Q: What does OFR2 give for the (010) face of Ir-Zn-Ga compound Ir3Zn2Ga in Cmmm (12.7 Å thick layer)?
A: The work function φ is 4.97 eV.

Q: What does rMS-RPBEl give for a neutral tin-on-aluminum antisite in tin aluminum oxide SnAl2O4 in Ama2 (relative to the pure elements, supercell of 42 atoms) (remark: doubtful: it includes the strain energy of another functional's geometry)?
A: The defect formation energy is 5.72 eV.

Task: estimate the GGA-PBEsol result for neutral interstitial helium in Y-Ni-Zn-Al compound Y3NiZn2Al3 in P-62m (27-site supercell).
Answer: electronic density of states near the Fermi level (within about 0.4 eV) 0.609 states/eV per atom

Q: What does r2SCAN+D3(BJ) give for the indium gallium sulfide In3GaS4 in Cm?
A: The calculated VBM–CBM gap is 1.28 eV.

Task: estimate the HSE result for a neutral O vacancy (site 1 of 4) in NaAuS2O8 in P21/c (48-atom cell, from the pure elements).
Answer: defect formation energy 2.38 eV

Q: What does GGA-PBEsol give for a 2D form of Sb2Se3?
A: The lattice parameter along the a axis is 4.131 Å, the b-axis lattice constant is 12.89 Å and the thickness between the outermost atoms is 3.073 Å.

Task: estimate the r²SCAN result for manganese replacing cobalt in barium gadolinium cobalt oxide BaGd2CoO5 in Immm (1/4 substitution).
Answer: ΔE_sub -1.28 eV

Q: What does HISS give for the (110) face of Mg-Y-Sc compound MgY5Sc4 in P4/mmm (4.9 Å thick layer) (remark: doubtful: it includes the strain energy of another functional's geometry)?
A: The γ_surf is 0.95 J m-2.

Q: What does HSE06+D3 give for a 2D form of palladium tin sulfide PdSnS4 in P2/m (2-layer)?
A: The calculated VBM–CBM gap is 1.67 eV.

Task: estimate the GGA-PBEsol result for aluminum replacing germanium (site 1 of 3) in SrGe2O5 in P-1 (1/8 substitution).
Answer: calculated largest Eg near the Fermi energy 2.626 eV and calculated energy separation between the highest filled and lowest empty states 0.000 eV

Q: What does r²SCAN give for the (10-10) surface of Sc3FeIn3Ge2 in P-62m (6.1 Å film)?
A: The magnetization M is 0.24 μ_B/atom.

Q: What does r²SCAN give for the Y-Au-Ga compound Y3Au2Ga in P4/mmm?
A: The B0 is 84 GPa.

Task: estimate the r²SCAN result for the Ta-Nb-Ni compound TaNbNi6 in Cmmm.
Answer: volume 12.0 A^3/atom

Task: estimate the GGA-PBEsol result for neutral interstitial hydrogen in Y8As3PS3 in R-3m (30-site supercell).
Answer: electronic density of states near the Fermi level (within about 0.4 eV) 0.357 states/eV per atom

Task: estimate the GGA-PBEsol result for the gold indium antimonide Au4In2Sb in R-3m.
Answer: lowest q = 0 optical phonon frequency ν_opt (minus sign if imaginary) 39.82 cm-1

Task: estimate the GGA-PBEsol result for the neutral palladium vacancy (site 3 of 3) in V-Pd compound V3Pd5 in Cmmm (32-site supercell).
Answer: electronic density of states near the Fermi level (within about 0.4 eV) 1.091 states/eV per atom, spin polarization around the Fermi energy 2.03 %, net spin magnetisation per cell 0.206 μ_B and highest spin magnetic moment among all atomic sites 0.398 μ_B

Q: What does GGA-PBEsol give for the Nb-V-Ru compound Nb2V3Ru in Cmmm?
A: The heat of formation is -0.13 eV atom⁻¹.

Task: estimate the r²SCAN result for nickel replacing cobalt in niobium cobalt silicide NbCoSi in F-43m (1/16 substitution).
Answer: lattice parameter along the a axis 5.601 Å, mean distance between the dopant and its 8 nearest neighbours 2.443 Å and relative change in mean atomic volume 0.127 %

Task: estimate the HSE06+D3 result for HgB2C8N8 in P-3m1.
Answer: lattice parameter along the a axis 7.830 Å, lattice parameter c 5.966 Å, ρ 2.256 g/cm^3, mean distance to the closest neighbouring atom 1.259 Å and mean interlayer d-spacing 5.966 Å
When it is measured, a = 7.817, c = 6.017 Å.

Q: What does HSE give for silicon replacing arsenic in MgNi2AsO6 in R3 (1/4 substitution) (remark: doubtful: the cells may differ in a second way, such as a distortion that only some of them made, so their differences needn't come from the stated change)?
A: The ΔE_sub is -4.55 eV.

Task: estimate the GGA-PBEsol result for AgGaOS(110) in P21/c (9.2 Å thick layer).
Answer: γ_surf 0.32 J m-2

Q: What does BEEF-vdW give for the (010) face of mercury zinc sulfide HgZn2S3 in Fdd2 (17.6 Å thick layer)?
A: The ionisation energy is 6.19 eV.

Task: estimate the GGA-PBEsol result for a neutral Sn vacancy in Pd2CuSn in P4/mmm (32-atom cell).
Answer: electronic density of states near the Fermi level (within about 0.4 eV) 0.379 states/eV per atom

Task: estimate the BEEF-vdW result for a (100) film of ScAgGa (about 9 Å thick ({11-20} on the underlying hexagonal axes), with Au for the outermost Ag).
Answer: electronic density of states near the Fermi level (within about 0.2 eV) 0.763 states/eV per atom

Q: What does GGA-PBEsol give for the Ti-Ta-Nb-Rh compound TiTaNbRh in F-43m?
A: The B0 is 205 GPa.

Q: What does GGA-PBEsol give for a neutral Nb vacancy in Nb2Cr3Si in P63/mmc (36-atom cell, from the pure elements)?
A: The defect formation energy is 4.74 eV.

Q: What does GGA-PBEsol give for the neutral fluorine vacancy (site 1 of 2) in lithium lead fluoride Li2PbF6 in R3 (relative to the pure elements, supercell of 36 atoms)?
A: The defect formation energy is 2.98 eV.

Task: estimate the MACE-MPA-0 (machine-learned potential) result for the Mn-Fe-Ni compound Mn2Fe4Ni in R-3m.
Answer: lowest q = 0 optical phonon frequency ν_opt (minus sign if imaginary) 58.54 cm-1

Q: What does r²SCAN give for LaPtGa3 in I4mm?
A: The heat of formation is -0.92 eV atom⁻¹.

Q: What does MS0 give for the (100) surface of LiAuS2 in C2/m (6.7 Å film)?
A: The γ_surf is 0.17 J m-2.

Task: estimate the HSE result for Sn substituting for In in BaCu2In in R-3m (1 in 8).
Answer: ΔE_sub -0.48 eV

Q: What does r2SCAN+D3(BJ) give for the cadmium zinc sulfide CdZn4S5 in Imm2?
A: The calculated VBM–CBM gap is 2.37 eV.
Experiment gives CdZn4S5 (alloy, F-43m) a band gap of 3.25 eV (film, 190 nm, optical absorption).